Computed values

compound	symmetry	case	expt.	theory	remark	result
Mn2Fe2PdNi11	Amm2	-1% biaxial strain in the (100) plane	-	PBEsol	-	volume 10.9 Å³ per atom
YSc₂In₂N₅	Immm, #71	(001) in-plane biaxial strain of +0.8%	-	PBE	doubtful	static permittivity 70.8
ScZnAlC2	P-4m2	at 8 GPa	-	MACE-MPA-0 (machine-learned potential)	-	volume 12.8 Å³ per atom
In2GaAlN4	P1	P1 order with 67% unlike pairs	-	PBEsol	-	energy relative to the Cm order -0.032 meV/atom
WRe	Pm3̄m, #221	16 GPa	-	r2SCAN	-	density of states within about 0.2 eV of the Fermi level 0.733 states/eV per atom; mean Fermi velocity 7.037 10⁵ m/s
ordered Cd₀.₅Zn₀.₅Te	P4̄m2, #115	-0.8% [001] uniaxial strain	-	PET-MAD-S 1.6 (machine-learned potential)	-	energy relative to the unstrained cell 0.200 meV/atom; uniaxial stress, positive in tension -0.259 GPa
ordered Ga₀.₅Al₀.₅Sb₀.₇₅As₀.₂₅	R3m, #160	(112̄0) in-plane biaxial strain of -0.5%	-	PBE	-	strain normal to the (11-20) plane 0.297 %
LuNbO4	P-4m2	-	-	PW91	-	hole mass (harmonic mean over directions) 1.416 m_e
Ni3Si5As	P3m1	-	-	PBEsol	-	energy of formation -0.37 eV per atom
BaPbTi₂O₆	Amm2, #38	-	-	r2SCAN	-	volume 12.8 Å³ per atom
fcc Ru	-	-	Ru (P63/mmc): Debye temperature 600 K (0 K); Ru (hcp, P63/mmc): Poisson's ratio 0.25 (298 K, annealed), longitudinal speed of sound 6530 m/s, or 6.53 km/s (293 K), transverse speed of sound 3740 m/s	r2SCAN	-	elastic constant C44 257.5 GPa; Poisson's ratio (Hill average) 0.257; longitudinal speed of sound in a polycrystal 6.925 km/s; transverse speed of sound in a polycrystal 3.960 km/s; elastic Debye temperature 548.6 K
ordered W₀.₅Mo₀.₅Te₂	-	atomically thin sheet, both in-plane lattice constants changed by +1%	-	SevenNet-l3i5 (machine-learned potential)	-	energy relative to the unstrained cell 1.714 meV/atom; mean in-plane stress, positive in tension 0.718 N/m
InGaSe2	-	sheet, on the lattice of InGaS2	-	WC	doubtful	ionization potential 5.66 eV
InPbTe	R3̄m, #166	-	-	LDA	-	volume 35.5 Å³ per atom
cubic SrRuO3	Pm-3m	-	-	r2SCAN	doubtful: it includes the strain energy of another functional's geometry	energy of formation -2.05 eV per atom
NbVMoSi₆	P2, #3	-	-	PET-MAD-S 1.6 (machine-learned potential)	without LO-TO splitting	top optical phonon 433 cm⁻¹
SnHfSiO₆	P2, #3	(001) in-plane biaxial strain of +2%	-	PBEsol	-	energy relative to the unstrained cell 3.809 meV/atom; mean in-plane stress, positive in tension 1.552 GPa
HfTi₃NbN₅	I4mm, #107	-	-	LDA	-	density of states within about 0.2 eV of the Fermi level 0.372 states/eV per atom
MoCu	P4/mmm, #123	-	-	MACE-MPA-0 (machine-learned potential)	-	shear modulus (Hill average) 56.79 GPa; Young's modulus (Hill average) 157.5 GPa; Poisson's ratio (Hill average) 0.387; longitudinal speed of sound in a polycrystal 5.683 km/s; transverse speed of sound in a polycrystal 2.441 km/s; elastic Debye temperature 341.6 K
TiNbRu₄IrAl₃	Amm2, #38	-	-	PBEsol	-	density of states within about 0.2 eV of the Fermi level 0.390 states/eV per atom
NbRuRhCo	Pmmm, #47	(001) in-plane biaxial strain of +1.5%	-	PBEsol	-	longest distance from Ru to its first shell of neighbours 2.689 Å; strain normal to the (001) plane -1.433 %
HfMoN₂	P3̄m1, #164	-	-	r2SCAN	doubtful	density of states within about 0.2 eV of the Fermi level 0.238 states/eV per atom
PbO	-	atomically thin sheet, -1.2% in-plane uniaxial strain perpendicular to the shortest lattice vector	-	GLLB-SC	-	mean electron mass 0.43 electron masses
La₂PtAu	Amm2, #38	strained +3.6% in shear between [010] and [100]	-	PBE	-	density of states within about 0.2 eV of the Fermi level 0.821 states/eV per atom
Mn₂Pd₃Ni₃	P4̄m2, #115	-	-	r2SCAN	-	density of states within about 0.2 eV of the Fermi level 0.613 states/eV per atom; spin polarisation near the Fermi level -50.90 %; largest spin moment on one atom 4.020 μB
Rh2O3(III)-type In₂O₃	-	(001) in-plane biaxial strain of +3%	unstrained In2O3 (R-3c): volume 12.61 Å³/atom (diffraction)	PET-MAD-S 1.6 (machine-learned potential)	-	volume 12.9 Å³ per atom
Ru₄IrCu₃Al₆	Amm2, #38	(001) in-plane biaxial strain of +0.5%	-	PET-MAD-S 1.6 (machine-learned potential)	-	volume 13.2 Å³ per atom
Rb₃Bi	Fm3̄m, #225	2 GPa	-	r2SCAN	-	hole mass (harmonic mean over directions) 0.825 m_e
ordered CdS₀.₇₅Se₀.₂₅	Amm2, #38	ε = +3% along [010], all other strain components zero	-	PBE	-	mean distance to the nearest neighbour 2.609 Å; shortest distance from Cd to its first shell of neighbours 2.596 Å; longest distance from Cd to its first shell of neighbours 2.694 Å
Y2Mn2O7	Fd-3m	no spin	-	PBE+U	doubtful: it includes the strain energy of another functional's geometry	energy relative to the ferromagnetic start 3414 meV per Mn atom
W	Fm-3m	-	W (Im-3m): volume 15.85 Å³/atom (diffraction)	PBE	-	volume 16.4 Å³ per atom
CoHg₃O₄	Cm, #8	-	-	PBEsol+U	-	net moment 0.00 μB per atom